DFT results

Q: What does LDA give for Hf2AuAl3 (R-3m, #166) ((11-20) plane strained biaxially by +2.4%, remaining dimensions unchanged)?
A: The DOS within ~0.2 eV of E_F is 0.708 states/eV per atom, the strain-induced change in total energy is 20.41 meV per atom and the mean in-plane normal stress in the tension-positive convention is 7.759 GPa.

Q: What does r2SCAN give for Lu2FeO4 (Cmce, #64)?
A: The net magnetic moment μ is 0.0 μB/atom.

Task: estimate the PBEsol result for ordered CdS0.25Se0.5Te0.25 (Pm, #6) (remark: without LO-TO splitting).
Answer: highest optical phonon frequency at Γ 264 cm-1

Task: estimate the EAM (force field) result for PtAgCu4 (Cm, #8).
Answer: bulk modulus B_0 97 GPa

Task: estimate the LDA result for HfSi4C3Ge2 (R3m, #160) (remark: doubtful: it includes the strain energy of another functional's geometry).
Answer: E_f 0.1 eV atom⁻¹

Q: What does PBEsol give for Sc3BSn (Pm-3m, #221) (uniaxial strain ∥ [111]: +1%)?
A: The strain-induced change in total energy is 0.846 meV per atom and the σ_uniaxial (tensile > 0) is 1.486 GPa.

Task: estimate the PET-MAD-S 1.6 (machine-learned potential) result for La4N3F3 (P2/m, #10).
Answer: average volume per atom 18 Å³/atom

Task: estimate the CHGNet 0.3.0 (machine-learned potential) result for rock salt magnesium sulfide (Fm-3m, #225).
Answer: elastic stiffness c11 118.6 GPa, elastic stiffness c12 52.81 GPa and elastic stiffness c44 -3.04 GPa

Task: estimate the SevenNet-0 (machine-learned potential) result for NaLaZr2O6 (Cm, #8).
Answer: E_f -3.1 eV atom⁻¹

Q: What does PBEsol give for ordered Cs0.5K0.5Cl (R-3m, #166) ((0001) plane strained biaxially by +1%, remaining dimensions unchanged) (remark: without LO-TO splitting)?
A: The highest optical phonon frequency at Γ is 138 cm-1.

Task: estimate the PBEsol result for zinc blende gallium nitride (F-43m, #216).
Answer: transverse sound velocity v_t of the polycrystalline aggregate 4.152 km s⁻¹ and Debye temperature from elastic constants 608.0 K
Measurements on GaN (P63mc) find a transverse speed of sound of 4.444 km/s (single crystal, average of measured single-crystal elastic constants) and a Debye temperature of 653 K (single crystal, from elastic constants, average of measured single-crystal elastic constants).

Task: estimate the r2SCAN result for W5Mo2N7 (P-6m2, #187) (uniaxial strain ∥ [0001]: -1%).
Answer: DOS within ~0.4 eV of E_F 0.511 states/eV per atom, strain-induced change in total energy 1.586 meV per atom and σ_uniaxial (tensile > 0) -5.179 GPa

Q: What does PBE+D3(BJ) give for MoReS3Te (P3m1) (at 1.5 GPa)?
A: The cell parameter a is 3.263 angstrom, the length of lattice vector c is 12.02 angstrom, the calculated density is 7.577 g/cm³, the ⟨d_NN⟩ is 2.446 angstrom, the smallest first-neighbour distance of molybdenum is 2.401 angstrom and the maximum first-shell Mo–neighbour separation r_max is 2.704 angstrom.

Task: estimate the r2SCAN result for ordered Ga0.5Al1.5O3 (R3, #146) (constrained to the ScAl3O6 lattice).
Answer: calculated smallest valence-to-conduction band gap at the same k-point 5.208 eV
Experimentally, Ga0.5Al1.5O3 (alloy, R-3c) has a band gap of 7.88 eV (film, XPS energy-loss onset).

Q: What does PBE+U give for Ba4CoMoO8 (Cmmm, #65)?
A: The E_f is -2.7 eV atom⁻¹.

Task: estimate the PBE result for magnesium titanate (C2/m, #12).
Answer: harmonic average of the effective mass of holes over crystal directions 2.642 m_e

Task: estimate the PBE result for ordered IrPdGe0.5Si0.5 (P3m1, #156) (constrained to the Ir2Ni2GeSi lattice).
Answer: DOS within ~0.2 eV of E_F 0.454 states/eV per atom

Task: estimate the PBE result for orthorhombic nickel germanide (Pnma, #62) ([001]–[010] shear strain: +2.25%).
Answer: strain-induced change in total energy 1.600 meV per atom and shear stress σ_s 1.618 GPa

Task: estimate the PBEsol result for AuCu2 (I4/mmm) (+1% uniaxial strain along [110]) (remark: doubtful).
Answer: length of lattice vector c 8.492 angstrom and maximum first-shell Cu–neighbour separation r_max 3.067 angstrom

Task: estimate the MACE-MPA-0 (machine-learned potential) result for cinnabar-type mercury telluride (0.5 GPa) (remark: without LO-TO splitting).
Answer: highest optical phonon frequency at Γ 165 cm-1
In experiments on HgTe (zinc blende, F-43m), the highest zone-centre phonon is 116 cm⁻¹ (film, 1.5 K, resonant Raman scattering).

Q: What does PBEsol give for Pb4GeSeTe4 (R3m) (+0.8% biaxial strain in the (0001) plane)?
A: The cell parameter a is 4.455 angstrom, the length of lattice vector c is 54.22 angstrom, the calculated density is 7.970 g/cm³, the ⟨d_NN⟩ is 3.086 angstrom, the smallest first-neighbour distance of selenium is 2.961 angstrom and the maximum first-shell Se–neighbour separation r_max is 3.017 angstrom.

Task: estimate the LDA result for Sb2IrAlO6 (Pmm2, #25).
Answer: average volume per atom 11 Å³/atom

Task: estimate the PBEsol result for Sn7Si9 (R3m) (-4.5% biaxial strain in the (0001) plane, other dimensions held).
Answer: ⟨d_NN⟩ 2.424 angstrom, smallest first-neighbour distance of tin 2.491 angstrom and maximum first-shell Sn–neighbour separation r_max 2.748 angstrom

Task: estimate the r2SCAN result for ordered Ga0.5Al0.5N (P3m1, #156) ((0001) in-plane biaxial strain of -2%).
Answer: calculated smallest valence-to-conduction band gap at the same k-point 3.455 eV

Task: estimate the WC result for ZrTaCoSi2 (I-4m2, #119) (remark: doubtful: it includes the strain energy of another functional's geometry).
Answer: E_f -0.5 eV atom⁻¹

Q: What does Stillinger-Weber (force field) give for ordered Hg0.5Zn0.5Te (P-4m2, #115)?
A: The average volume per atom is 31 Å³/atom.

Task: estimate the PBE result for TaSi3C4 (P3m1, #156) (uniaxial strain ∥ [11-20]: +1.5%).
Answer: average volume per atom 12 Å³/atom

Q: What does PBE give for In2GaS3 (Immm, #71) ((001) plane strained biaxially by +1.5%, remaining dimensions unchanged)?
A: The DOS within ~0.2 eV of E_F is 0.308 states/eV per atom, the strain-induced change in total energy is 3.249 meV per atom and the mean in-plane normal stress in the tension-positive convention is 1.653 GPa.

Task: estimate the LDA result for AlB3N4 (Imm2).
Answer: calculated bandgap 2.3 eV

Task: estimate the PBEsol result for ordered In0.25Ga0.375Al0.375N (Pm, #6) ((001) in-plane biaxial strain of -1.5%).
Answer: maximum first-shell N–neighbour separation r_max 2.171 angstrom and (001) out-of-plane strain 0.806 %

Q: What does PET-MAD-S 1.6 (machine-learned potential) give for ScH2F (P4/mmm, #123)?
A: The E_f is -1.5 eV atom⁻¹.

Q: What does PET-MAD-S 1.6 (machine-learned potential) give for TiSi2O6 (C2, #5) ((001) in-plane biaxial strain of -2.4%)?
A: The average volume per atom is 14 Å³/atom.